Calculated properties

formula	space group	method	remark	V/N [Å³ per atom]	lab value
rhombohedral Hf2Ge3SiN8	#166	SevenNet-l3i5 (machine-learned potential)	-	11	-
rhombohedral NaInS2	#166	DFT-PBEsol	-	21	volume 20.76 Å³/atom (diffraction)
orthorhombic TiGaSb	#43	PET-OMat-S (machine-learned potential)	-	19	-
tetragonal NiCuAl2	#123	SevenNet-0 (machine-learned potential)	doubtful: it relaxed to a cell whose proportions differ from the given one's by over 8%	13	-
trigonal Sn3CGe2	#156	DFT-PBEsol	-	24	-
monoclinic MgPdPt2N3F3	#6	DFT-PBE	-	14	-
rhombohedral CdZnSe2	#160	DFT-PBE	-	27	-
monoclinic In3Ga3As5P	#8	MACE-MPA-0 (machine-learned potential)	-	26	-
monoclinic HfTi3AuZn	#8	PET-OMat-S (machine-learned potential)	-	18	-
tetragonal WNb2MoO10	#115	CHGNet 0.3.0 (machine-learned potential)	-	15	-
wurtzite SnC	-	SevenNet-l3i5 (machine-learned potential)	-	16	-
orthorhombic LaCd4	#69	DFT-PBEsol	-	25	-
rhombohedral Hf5GeN8	#166	PET-OMat-S+D3(BJ) (machine-learned potential)	-	13	-
hexagonal FeCoP	#189	PET-OMat-S (machine-learned potential)	-	11	-
monoclinic Sn3Si	#8	SevenNet-l3i5 (machine-learned potential)	-	32	-
tetragonal BiNb2Ge2Sb	#99	DFT-PBEsol	-	19	-
Au	-	WC	-	17	volume 16.88 Å³/atom (293 K, diffraction)
Ga3AlP4	Amm2	PET-OMAD-S (machine-learned potential)	-	20	-
hexagonal MoN	#194	DFT-PBEsol	-	10	MoN (P63mc): volume 10.01 Å³/atom (diffraction)
2H-WSSe	-	PBE+D3(BJ)	-	19	-
orthorhombic SiGe	#51	SevenNet-l3i5 (machine-learned potential)	-	22	-
Cu	Fm-3m	RPBE	-	12	volume 11.81 Å³/atom (diffraction)
hexagonal CoTe	#194	PET-OMat-S (machine-learned potential)	-	17	-
monoclinic LuZrAu4	#12	PET-MAD-S 1.6 (machine-learned potential)	-	19	-
cubic Ba2ZrTiO6	#225	DFT (LDA)	-	13	-
monoclinic Ga6P3Sb2As	#5	DFT-r2SCAN	-	23	-
rhombohedral CdHfO3	#161	DFT-r2SCAN	-	13	-
Zn2Ge2As3P	C2	PET-OMat-S (machine-learned potential)	-	23	-
rhombohedral Li2TaNbO6	#148	DFT-PBEsol	-	11	-
Al2PSb	P3m1	DFT-PBE	-	25	-
triclinic Ga4Te3SSe2	#1	DFT-PBE	-	30	-
tetragonal MgSn3O4	#107	PBEsol+D3	-	17	-